Task: estimate the r2SCAN+rVV10 result for Ba$_{2}$CuSi$_{2}$O$_{7}$ (space group P-42$_{1}$m) (at 6 GPa).
Answer: net magnetic moment 0.1 μB per atom

Task: estimate the DFT (PBEsol) result for VSe (space group P63/mmc) (remark: not the ground state).
Answer: net magnetic moment 1.0 μB per atom

Q: What does SCAN give for Fe$_{3}$Pt (space group Cmmm) (on the lattice of Fe3Ni)?
A: The net magnetic moment is 2.0 μB per atom.
In the lab, unstrained Fe0.75Pt0.25 (Pm-3m) shows a saturation moment per atom of 2.15 μB.

Q: What does r2SCAN meta-GGA give for Nd$_{2}$BiO$_{2}$ (space group I4/mmm) (remark: doubtful: the cell isn't fully relaxed)?
A: The net magnetic moment is 1.2 μB per atom.